When Lu2O3 (Ia-3) is measured, the band gap is 5.5 eV. WC predicts that hexagonal Lu2O3 has a calculated smallest direct gap of 4.348 eV.
HSE06 gives tetragonal ordered PbZr0.5Ti0.5O3 in P4mm, tetragonal a calculated smallest direct gap of 3.825 eV.
PBE0 gives TiGeC2 in P63mc (-0.8% biaxial strain in the (0001) plane) a calculated smallest direct gap of 2.905 eV.
LDA gives cubic KCsO in F-43m, cubic a calculated smallest direct gap of 2.452 eV.
When GaAs (F-43m) is measured, the band gap is 1.43 eV (zincblende). revPBE predicts that zinc-blende GaAs in F-43m, cubic (remark: doubtful: the gap is so narrow that the bands may be crossed or inverted) has a calculated smallest direct gap of 0.071 eV.
HSEsol predicts that cubic ordered SrZr0.5Ti0.5O3 in Fm-3m, cubic has a calculated smallest direct gap of 3.813 eV.
HSE06@PBE predicts that a nanosheet of GeBi2Te4 (uniaxially strained in-plane by -0.5%, normal to a shortest lattice vector) has a calculated smallest direct gap of 0.998 eV.
PBE predicts that a nanosheet of HfS2 has a calculated smallest direct gap of 2.088 eV.
As measured, NbLu3O7 (alloy, Fm-3m) has a band gap of 3.8 eV (absorption edge in optical transmission). HSE06@PBE gives orthorhombic NbLu3O7 in Cmmm, orthorhombic a calculated smallest direct gap of 4.722 eV.
Experimentally, Cs2PtCl6 (Fm-3m) has an optical gap of 2.16 eV (powder). GW (G₀W₀@PBE) gives Cs2PtCl6 in Fm-3m a calculated smallest direct gap of 4.487 eV.
PBE predicts that orthorhombic Hf2ZrPb3O9 in Cmm2, orthorhombic has a calculated smallest direct gap of 2.540 eV.
GLLB-SC predicts that rhombohedral ZnBaF4 in R-3m, rhombohedral (at 5 GPa) has a calculated smallest direct gap of 8.359 eV.
PBE0 gives trigonal ordered Ga0.5Al0.5N in P3m1, trigonal (+2% [0001] uniaxial strain) a calculated smallest direct gap of 4.732 eV.
HSE06 predicts that tetragonal ordered Ge0.5Si0.5C in P-4m2, tetragonal has a calculated smallest direct gap of 2.653 eV.
When InKSe2 (C2/c) is measured, the optical gap is 2.71 eV (at an unstated temperature, from a Tauc plot of absorption, on a film). HSE06@PBE predicts that tetragonal InKSe2 in I-42d, tetragonal ((001) in-plane biaxial strain of +1%) has a calculated smallest direct gap of 2.039 eV.
HSE06@PBE predicts that smithsonite (ZnCO3) has a calculated smallest direct gap of 6.553 eV.
HSE06@PBE predicts that ZrGeSi2O8 in C2/m (at 4 GPa) has a calculated smallest direct gap of 5.196 eV.
GFN1-xTB (tight binding) predicts that Mo3SnS8 in P-6m2 (+1% biaxial strain in the (0001) plane, other dimensions held) has a calculated smallest direct gap of 1.145 eV.
As measured, unstrained CdS (sphalerite, F-43m) has a band gap of 2.42 eV (298 K). PBE+D3 predicts that zinc-blende CdS in F-43m (-1% uniaxial strain along [001]) has a calculated smallest direct gap of 1.020 eV.
In the lab, SnS2 (P-3m1) shows a smallest direct gap of 2.88 eV (optical measurement). PBEsol+D3(BJ) gives tetragonal SnS2 in I4/m, tetragonal (remark: doubtful: the gap is so narrow that the bands may be crossed or inverted) a calculated smallest direct gap of 0.019 eV.
revPBE gives a nanosheet of WS2 (+3% equibiaxial in-plane strain) a calculated smallest direct gap of 1.449 eV.
In the lab, unstrained CuCl (F-43m) shows a band gap of 3.4 eV (4 K). HSE06 gives γ-CuCl (-2% [001] uniaxial strain) a calculated smallest direct gap of 2.425 eV.
r2SCAN predicts that rhombohedral Zr3La4O12 in R-3, rhombohedral has a calculated smallest direct gap of 4.519 eV.
r2SCAN predicts that monoclinic GaAuBr4 in C2/m, monoclinic (cell parameters taken from AuInBr4) has a calculated smallest direct gap of 0.702 eV.
PBE+D3(BJ) gives tetragonal SnCdO2 in P4mm, tetragonal (cell parameters taken from MgSnO2) a calculated smallest direct gap of 0.974 eV.
Measurements on unstrained SiC (3C, F-43m) find a smallest direct gap of 6.0 eV (298 K). r2SCAN gives 14H-SiC in P3m1 (+0.5% biaxial strain in the (10-10) plane) a calculated smallest direct gap of 3.327 eV.
PBE+D3 gives 2H delafossite AlAuO2 (+1% (0001) biaxial strain, out-of-plane dimension fixed) a calculated smallest direct gap of 1.918 eV.
PBEsol predicts that tetragonal Cu2SrS2 in I4/mmm, tetragonal has a calculated smallest direct gap of 0.996 eV.
GW (G₀W₀@PBE) predicts that cubic Al3YN4 in Pm-3m, cubic (cell parameters taken from ScAl3N4) has a calculated smallest direct gap of 2.718 eV.
r2SCAN gives orthorhombic ordered Hf0.25Zr0.5Ti0.25O2 in C222, orthorhombic (-1.6% [001] uniaxial strain) a calculated smallest direct gap of 3.496 eV.
HSE06@PBE gives trigonal AlB3N3P in P3m1, trigonal a calculated smallest direct gap of 2.553 eV.
PBE0@PBE predicts that orthorhombic TlCsP2S6 in Imm2, orthorhombic (+2.4% (100) biaxial strain, out-of-plane dimension fixed) has a calculated smallest direct gap of 3.590 eV.